Simulation summary

| formula | symmetry | case | functional | cell volume per atom [Å³/atom] | expt. |
|---|---|---|---|---|---|
| WMo₃S₆Se₂ | P3m1, no. 156 | under biaxial strain of +2% in the (0001) plane | PBE+D3(BJ) | 18.4 | - |
| rock-salt LaAs | - | under biaxial strain of +1.5% in the (001) plane | PBE | 30.5 | unstrained LaAs (Fm-3m): volume = 28.72 Å³/atom (diffraction) |
| MgZn₂O₃ | Imm2, no. 44 | +1% [010] uniaxial strain | PET-MAD-S 1.6 (machine-learned potential) | 11.8 | - |
| ordered CdS₀.₈Te₀.₂ | R3m, no. 160 | +1.5% [0001] uniaxial strain | Stillinger-Weber (force field) | 26.7 | - |
| CsRbSnI₆ | F4̄3m, no. 216 | under biaxial strain of +1.5% in the (111) plane | PET-OMat-S (machine-learned potential) | 48.7 | - |
| Cd₄SSeTe₂ | Pm, no. 6 | under biaxial strain of +3% in the (001) plane | PBEsol | 30.9 | - |
| Ta₂MoVC₄ | R3̄m, no. 166 | under biaxial strain of +1% in the (0001) plane | PBEsol | 10.4 | - |
| GaP | - | - | PBEsol | 20.1 | volume = 20.24 Å³/atom (diffraction) |
| CuNiF₄ | Cmmm, no. 65 | - | PBE | 11.7 | - |
| TiTaAlC | P3̄m1, no. 164 | under biaxial strain of -1.5% in the (0001) plane | PBEsol | 13.6 | - |
| B₃NP₂ | P3m1, no. 156 | +1.5% [112̄0] uniaxial strain | GFN1-xTB (tight binding) | 10.1 | - |
| B₁₃C₂ | R3̄m, no. 166 | under biaxial strain of +0.75% in the (101̄0) plane | r2SCAN | 7.5 | - |